At the r2SCAN level, fluorite-type lutetium dihydride in Fm-3m (-2% biaxial strain parallel to (001)) shows a density ρ of 9.596 g/cm^3, an average nearest-neighbor distance of 2.151 angstrom, a shortest center-to-vertex distance in the H coordination polyhedron of 2.151 angstrom, a longest H bond length in the first coordination shell of 2.151 angstrom and a strain perpendicular to the (001) plane of 1.819 %. In the lab, unstrained LuH2 (fluorite, Fm-3m) shows a density of 9.22 g/cm³.
According to PBEsol, Cu₃GaIn₂O₆ in C2/m has a density ρ of 6.419 g/cm^3, an average nearest-neighbor distance of 1.898 angstrom, a unit-cell parameter a of 14.83 angstrom, a unit-cell parameter b of 3.179 angstrom, a lattice constant c of 6.783 angstrom and an interaxial angle β in the conventional cell of 108.6 °.
At the PBE+D3(BJ) level, SnCl4 in C2/c shows a density ρ of 3.144 g/cm^3, an average nearest-neighbor distance of 2.414 angstrom, a lattice constant c of 6.243 angstrom, an interaxial angle β in the conventional cell of 90.11 ° and an average nearest-neighbor distance at the 6-coordinate Sn site of 2.498 angstrom.
According to PBEsol, Mo₂Nb in P-3m1 has a density ρ of 9.878 g/cm^3, an average nearest-neighbor distance of 2.739 angstrom, a unit-cell parameter a of 4.475 angstrom, a lattice constant c of 2.761 angstrom and an average nearest-neighbor distance at the 8-coordinate Nb site of 2.750 angstrom.
At the PBE level, CO₂ (carbon dioxide) in P6₂22 shows a density ρ of 2.958 g/cm^3, an average nearest-neighbor distance of 1.397 angstrom, a unit-cell parameter a of 4.287 angstrom, a lattice constant c of 4.657 angstrom and an average nearest-neighbor distance at the 4-coordinate C site of 1.397 angstrom. When CO2 (solid, Pa-3) is measured, the density is 1.56 g/cm³ (solid).
At the PBE level, AsCrCu in P-62m (remark: not the ground state) shows a density ρ of 6.927 g/cm^3, an average nearest-neighbor distance of 2.523 angstrom, a unit-cell parameter a of 6.395 angstrom, a lattice constant c of 3.867 angstrom and an average nearest-neighbor distance at the 4-coordinate Cu site of 2.476 angstrom.
At the PBEsol level, fcc elemental ruthenium shows a density ρ of 12.57 g/cm^3, an average nearest-neighbor distance of 2.663 angstrom, a unit-cell parameter a of 3.766 angstrom and an average nearest-neighbor distance at the 12-coordinate Ru site of 2.663 angstrom. As measured, Ru (hcp, P63/mmc) has a density of 12.41 g/cm³ (298 K, uncertain).
At the LDA level, quartz (silicon(IV) oxide) in P3₂21 shows a density ρ of 2.699 g/cm^3, an average nearest-neighbor distance of 1.613 angstrom, a unit-cell parameter a of 4.878 angstrom, a lattice constant c of 5.381 angstrom and a d_min(Si–any atom) of 1.613 angstrom. Measurements on SiO2 (P3221) find a density of 2.648 g/cm³ (α-quartz, calculated from cell) and a = 4.913, c = 5.405 Å (low quartz (α quartz)).
According to PBEsol, ordered Mo₀.₂₅W₀.₇₅ in Fm-3m (+2% biaxial strain parallel to (001)) has a density ρ of 16.84 g/cm^3, an average nearest-neighbor distance of 2.748 angstrom, a shortest center-to-vertex distance in the Mo coordination polyhedron of 2.748 angstrom, a longest Mo bond length in the first coordination shell of 2.748 angstrom and a strain perpendicular to the (001) plane of -1.463 %.
At the PBE level, NbVW₂ in Cm shows a density ρ of 13.35 g/cm^3, an average nearest-neighbor distance of 2.701 angstrom, a unit-cell parameter a of 10.51 angstrom, a unit-cell parameter b of 8.953 angstrom, a lattice constant c of 6.927 angstrom and an interaxial angle β in the conventional cell of 128.7 °.
At the PBEsol level, Heusler MoCo2Si in Fm-3m shows a density ρ of 8.464 g/cm^3, an average nearest-neighbor distance of 2.489 angstrom, a unit-cell parameter a of 5.747 angstrom and an average nearest-neighbor distance at the 8-coordinate Mo site of 2.489 angstrom.
According to PBEsol, Cd2SSe in C2/m has a density ρ of 6.653 g/cm^3, an average nearest-neighbor distance of 2.671 angstrom, a unit-cell parameter a of 12.92 angstrom, a unit-cell parameter b of 3.892 angstrom, a lattice constant c of 6.776 angstrom and an interaxial angle β in the conventional cell of 100.3 °.
At the PBE level, Ba₂NbO₆Sc in P4/mmm shows a density ρ of 5.902 g/cm^3, an average nearest-neighbor distance of 2.185 angstrom, a unit-cell parameter a of 4.137 angstrom, a lattice constant c of 8.358 angstrom and an average nearest-neighbor distance at the 4-coordinate Sc site of 2.069 angstrom.
According to PBEsol, vacancy-ordered double perovskite rubidium hexachlorotitanate(IV) has a density ρ of 2.963 g/cm^3, an average nearest-neighbor distance of 2.595 angstrom, a unit-cell parameter a of 9.889 angstrom and an average nearest-neighbor distance at the 6-coordinate Ti site of 2.337 angstrom. In experiments on Rb2TiCl6 (Fm-3m), the density is 2.92 g/cm³ (298 K) and a = 9.94 Å (K2PtCl6 type (J1_1)).
At the PBE level, CaCuGeSe₃ in P-6 shows a density ρ of 4.765 g/cm^3, an average nearest-neighbor distance of 2.558 angstrom, a unit-cell parameter a of 6.664 angstrom, a lattice constant c of 3.743 angstrom and an average nearest-neighbor distance at the 6-coordinate Cu site of 2.692 angstrom.
At the r2SCAN level, AlKO₄Sn in P31c shows a density ρ of 3.401 g/cm^3, an average nearest-neighbor distance of 1.936 angstrom, a unit-cell parameter a of 5.440 angstrom, a lattice constant c of 9.477 angstrom and an average nearest-neighbor distance at the 4-coordinate Sn site of 1.940 angstrom.
According to PBE, NbW in Cmmm has a density ρ of 13.56 g/cm^3, an average nearest-neighbor distance of 2.797 angstrom, a unit-cell parameter a of 3.238 angstrom, a unit-cell parameter b of 4.562 angstrom, a lattice constant c of 4.588 angstrom and an average nearest-neighbor distance at the 8-coordinate Nb site of 2.803 angstrom.
At the r2SCAN+D3(BJ) level, PtP₂ (platinum diphosphide) in P-3m1 shows a density ρ of 9.785 g/cm^3, an average nearest-neighbor distance of 2.425 angstrom, a unit-cell parameter a of 3.337 angstrom, a lattice constant c of 4.524 angstrom and an average nearest-neighbor distance at the 3-coordinate P site of 2.404 angstrom. When PtP2 (Pa-3) is measured, the density is 9.01 g/cm³.
At the PBEsol level, ordered Mg₀.₇₅Zn₀.₂₅Se in C2/m shows a density ρ of 4.765 g/cm^3, an average nearest-neighbor distance of 2.681 angstrom, a unit-cell parameter a of 12.68 angstrom, a unit-cell parameter b of 3.824 angstrom, a lattice constant c of 6.629 angstrom and an interaxial angle β in the conventional cell of 99.95 °.
According to PBEsol, Ga2CuSn in Pmm2 has a density ρ of 7.442 g/cm^3, an average nearest-neighbor distance of 2.735 angstrom, a unit-cell parameter a of 3.046 angstrom, a unit-cell parameter b of 3.069 angstrom, a lattice constant c of 7.677 angstrom and a mean radius of the first coordination shell around the gallium site of 2.972 angstrom.
According to PBE, NiAs-type manganous oxide in P6₃/mmc has a density ρ of 5.424 g/cm^3, an average nearest-neighbor distance of 2.216 angstrom, a unit-cell parameter a of 3.077 angstrom, a lattice constant c of 5.299 angstrom and an average nearest-neighbor distance at the 6-coordinate Mn site of 2.216 angstrom. In the lab, MnO (Fm-3m) shows a density of 5440 kg/m³ (293 K).
According to PBE, C15 Co₂Nb in Fd-3m (+1.5% biaxial strain parallel to (001)) has a density ρ of 9.084 g/cm^3, an average nearest-neighbor distance of 2.506 angstrom, a shortest center-to-vertex distance in the Nb coordination polyhedron of 2.763 angstrom, a longest Nb bond length in the first coordination shell of 2.926 angstrom and a strain perpendicular to the (001) plane of -1.326 %.
At the LDA level, ZnSnN₂ (zinc tin nitride) in R3m shows a density ρ of 6.685 g/cm^3, an average nearest-neighbor distance of 2.021 angstrom, a unit-cell parameter a of 3.355 angstrom, a lattice constant c of 16.21 angstrom and an average nearest-neighbor distance at the 4-coordinate Sn site of 2.075 angstrom.
According to PBE, GaAlNAs in Pmm2 has a density ρ of 4.649 g/cm^3, an average nearest-neighbor distance of 2.116 angstrom, a unit-cell parameter a of 3.531 angstrom, a unit-cell parameter b of 3.675 angstrom, a lattice constant c of 5.109 angstrom and an average nearest-neighbor distance at the 4-coordinate As site of 2.400 angstrom.
According to PBEsol, NaOH (caustic soda) in Pbcm has a density ρ of 2.305 g/cm^3, an average nearest-neighbor distance of 1.443 angstrom, a unit-cell parameter a of 3.092 angstrom, a unit-cell parameter b of 6.001 angstrom, a lattice constant c of 6.211 angstrom and a d_min(Na–any atom) of 2.351 angstrom. Experiment gives NaOH (Cmcm) a density of 2.03 g/cm³.
At the PBE level, AgInTe2 in P4/mmm shows a density ρ of 7.123 g/cm^3, an average nearest-neighbor distance of 3.011 angstrom, a unit-cell parameter a of 4.301 angstrom, a lattice constant c of 6.022 angstrom and a d_min(Ag–any atom) of 3.011 angstrom. As measured, AgInTe2 (chalcopyrite, I-42d) has a density of 6.12 g/cm³ (X-ray).
According to r2SCAN, Cd3HgZn2Se6 in Cm has a density ρ of 5.884 g/cm^3, an average nearest-neighbor distance of 2.540 angstrom, a unit-cell parameter a of 15.70 angstrom, a unit-cell parameter b of 4.216 angstrom, a lattice constant c of 10.12 angstrom and an interaxial angle β in the conventional cell of 105.8 °.
According to PBE, CoPd in P4/mmm (spins alternating (110) planes) has a density ρ of 10.35 g/cm^3 and an average nearest-neighbor distance of 2.641 angstrom.
According to PBE, Au₅In₃O₄ in C2/m (pressure: 5 GPa) has a density ρ of 11.68 g/cm^3, an average nearest-neighbor distance of 2.221 angstrom and an average nearest-neighbor distance at the 2-coordinate Au site of 2.379 angstrom.
At the PBE level, C49 zirconium disilicide shows a density ρ of 4.854 g/cm^3, an average nearest-neighbor distance of 2.584 angstrom, a unit-cell parameter a of 3.705 angstrom, a lattice constant c of 3.680 angstrom and an average nearest-neighbor distance at the 10-coordinate Zr site of 2.817 angstrom. In experiments on ZrSi2 (Cmcm), the density is 4.88 g/cm³ (orthorhombic, theoretical density) and a = 3.72, b = 14.76, c = 3.67 Å (diffraction, on the paper's own axes).
According to PBEsol, BaO₆SnZr₂ in Pmm2 has a density ρ of 6.118 g/cm^3, an average nearest-neighbor distance of 2.152 angstrom, a unit-cell parameter a of 4.149 angstrom, a unit-cell parameter b of 8.305 angstrom, a lattice constant c of 4.210 angstrom and an average nearest-neighbor distance at the 12-coordinate Sn site of 2.940 angstrom.
At the PBE+D3(BJ) level, ZrPtS4 in P2/m shows a density ρ of 5.829 g/cm^3, an average nearest-neighbor distance of 2.449 angstrom, a unit-cell parameter a of 5.627 angstrom, a unit-cell parameter b of 3.607 angstrom, a lattice constant c of 5.826 angstrom and an interaxial angle β in the conventional cell of 92.91 °.